With PBEsol, we obtain for Zn2SSe (Cm) (remark: without LO-TO splitting) a maximum zone-center phonon frequency (no LO-TO splitting) of 318 1/cm.
With WC, we obtain for CuPt-ordered In0.5Ga0.5Sb ((0001) biaxial strain, ε = +1.5%) (remark: without LO-TO splitting) a maximum zone-center phonon frequency (no LO-TO splitting) of 204 1/cm.
Calculations on Zr3Ni3Sb4 (zirconium nickel antimonide) (I-43d) (P = 5 GPa) with PBEsol (remark: without LO-TO splitting) yield a maximum zone-center phonon frequency (no LO-TO splitting) of 297 1/cm.
With PBEsol, we obtain for a freestanding sheet of BO2N (remark: without LO-TO splitting) a maximum zone-center phonon frequency (no LO-TO splitting) of 1324 1/cm.
Calculations on epsilon-InSe (P-6m2) with PET-OMAD-S+D3(BJ) (machine-learned potential) (remark: without LO-TO splitting) yield a maximum zone-center phonon frequency (no LO-TO splitting) of 229 1/cm. Experiment gives it a highest zone-centre phonon of 226 cm⁻¹ (Raman scattering).
With MACE-MPA-0 (machine-learned potential), we obtain for wurtzite CdSe (P63mc) (-1.5% uniaxial strain along [0001]) (remark: without LO-TO splitting) a maximum zone-center phonon frequency (no LO-TO splitting) of 167 1/cm.
Calculations on HgZn2SeTe2 (P3m1) with PET-OMat-S (machine-learned potential) (remark: without LO-TO splitting) yield a maximum zone-center phonon frequency (no LO-TO splitting) of 200 1/cm.
With PBE+D3(BJ), we obtain for ordered GaTe0.5Se0.5 (R3m) (P = 3 GPa) (remark: without LO-TO splitting) a maximum zone-center phonon frequency (no LO-TO splitting) of 302 1/cm.
Calculations on TaRhCo2 intermetallic (P4/mmm) with SevenNet-0 (machine-learned potential) (remark: without LO-TO splitting) yield a maximum zone-center phonon frequency (no LO-TO splitting) of 224 1/cm.
With PET-OMat-S (machine-learned potential), we obtain for frohbergite (FeTe2) (-3% axial strain along [010] at fixed cross-section) (remark: without LO-TO splitting) a maximum zone-center phonon frequency (no LO-TO splitting) of 281 1/cm.
With LDA, we obtain for ordered Sn0.5Ge0.5 (P63mc) (+2.4% axial strain along [0001] at fixed cross-section) (remark: without LO-TO splitting) a maximum zone-center phonon frequency (no LO-TO splitting) of 236 1/cm.
Calculations on WMoC (tungsten molybdenum carbide) (R3m) with PET-MAD-S 1.6 (machine-learned potential) (remark: without LO-TO splitting) yield a maximum zone-center phonon frequency (no LO-TO splitting) of 624 1/cm.
With MACE-MPA-0 (machine-learned potential), we obtain for MoSi3C4 (P3m1) (remark: without LO-TO splitting) a maximum zone-center phonon frequency (no LO-TO splitting) of 799 1/cm.
With PBEsol, we obtain for TiWC (titanium tungsten carbide) (P3m1) (P = 10 GPa) (remark: without LO-TO splitting) a maximum zone-center phonon frequency (no LO-TO splitting) of 720 1/cm.
With PBEsol, we obtain for a sheet of MoSeTe (+1.5% uniaxial strain in its plane, at right angles to a shortest lattice vector) (remark: without LO-TO splitting) a maximum zone-center phonon frequency (no LO-TO splitting) of 320 1/cm.
With PBE, we obtain for Li5NCl2 (R-3m) (at 12 GPa) (remark: without LO-TO splitting) a maximum zone-center phonon frequency (no LO-TO splitting) of 786 1/cm.
With PET-OMAD-S (machine-learned potential), we obtain for Bi2O3 (bismuth oxide) (P-3m1) (P = 4.5 GPa) (remark: without LO-TO splitting) a maximum zone-center phonon frequency (no LO-TO splitting) of 422 1/cm.
Calculations on Al5GaP6 (P31m) (+1.6% biaxial strain in the (0001) plane, other dimensions held) with GFN1-xTB (tight binding) (remark: without LO-TO splitting) yield a maximum zone-center phonon frequency (no LO-TO splitting) of 359 1/cm.
With MACE-MPA-0+D3(BJ) (machine-learned potential), we obtain for ZnSnO2 (zinc tin oxide) (Imma) (remark: without LO-TO splitting) a maximum zone-center phonon frequency (no LO-TO splitting) of 530 1/cm.
With rVV10, we obtain for SnF2Br2 (Cmmm) ((010) biaxial strain, ε = -2.4%) (remark: without LO-TO splitting) a maximum zone-center phonon frequency (no LO-TO splitting) of 489 1/cm.
With SevenNet-l3i5 (machine-learned potential), we obtain for IrCu7 (P4/mmm) (remark: without LO-TO splitting) a maximum zone-center phonon frequency (no LO-TO splitting) of 241 1/cm.
With PET-OMat-S (machine-learned potential), we obtain for ordered AgCl0.5I0.5 (R-3m) (remark: without LO-TO splitting) a maximum zone-center phonon frequency (no LO-TO splitting) of 139 1/cm.
Calculations on InOBr (Pmmn) (+3% uniaxial strain along [010]) with vdW-DF-cx (remark: without LO-TO splitting) yield a maximum zone-center phonon frequency (no LO-TO splitting) of 558 1/cm.
Calculations on IrFeCoSi (iridium iron cobalt silicide) (F-43m) with MACE-MPA-0 (machine-learned potential) (remark: without LO-TO splitting) yield a maximum zone-center phonon frequency (no LO-TO splitting) of 280 1/cm.